Computed values

Na2Ni2PdSe4 [C2/m]
functional: HSE06
volume per atom: 21.9 A^3/atom

HfRu2B2 [#139], external pressure of 4 GPa
functional: LDA
volume per atom: 11.5 A^3/atom

Pt4AgTiCu4 [#47], external pressure of 20 GPa
functional: r²SCAN
volume per atom: 12.9 A^3/atom

RhCu2In [Cmmm]
functional: PBEsol
volume per atom: 14.0 A^3/atom

SnPtS4 [#164], uniaxial strain ε = +4.5% along [1-100]
functional: r²SCAN+D3(BJ)
volume per atom: 21.0 A^3/atom

W2Al2S3O5 [#1]
functional: PET-OMAD-S (machine-learned potential)
volume per atom: 13.0 A^3/atom

Sc4Zr2Bi2ON [#139]
functional: HSE06
volume per atom: 18.3 A^3/atom

NbCu [P4/mmm]
functional: HSE06
volume per atom: 14.9 A^3/atom

AlSe [#225]
functional: PET-MAD-S 1.6 (machine-learned potential)
volume per atom: 19.7 A^3/atom

zinc-blende CdS
functional: PET-OMat-S (machine-learned potential)
volume per atom: 26.1 A^3/atom
expt.: volume 24.81 Å³/atom (diffraction)

Zn3SnTe4 [#121]
functional: B1WC
volume per atom: 31.5 A^3/atom

anti-CdI2-type Ti2O [P-3m1]
functional: PBEsol
volume per atom: 11.9 A^3/atom